Computed values

At the LDA level, GaBNAs (P3m1) shows a formation energy per atom of -0.45 eV per atom.

At the revPBE level, rock-salt tin monosulfide (Fm-3m) shows a V/N of 26.0 Å^3/atom. Experiment gives it a volume of 24.39 Å³/atom (diffraction).